We ran r²SCAN on W3Al8 (C2/m) and found that its formation energy is -0.2 eV per atom.
We ran HSE06 on Y2BeMoO7 (Cm) and found that its theoretical E_gap is 3.7 eV.
When Li3TaS4 (I-42m) is calculated with r²SCAN, the theoretical smallest direct band-gap energy Eg,dir is 3.35 eV.
As measured, AcCl3 (P63/m) has a volume of 28.74 Å³/atom (diffraction). We ran PBE on AcCl3 (P6_3/m) (compare: elements) and found that its equilibrium volume V0 (GGA-PBE) is 29.81 Å^3/atom and its GGA-PBE formation energy E_form is -2.543 eV per atom.
We ran r²SCAN on Li2MgGeO4 (Pmn21) and found that its volume per atom is 11 Å^3/atom.
We ran r²SCAN on Ca3AsN (Imma) and found that its ε∞ is 7.49.
When SrAl2Te4 (I422) is calculated with r²SCAN, of the electrons alone, at long wavelengths, the optical anisotropy Δn is 0.283 and the index of refraction is 2.569.
When BeICl (P4_2/nmc) is calculated with HSE06, the theoretical E_gap is 4.2 eV.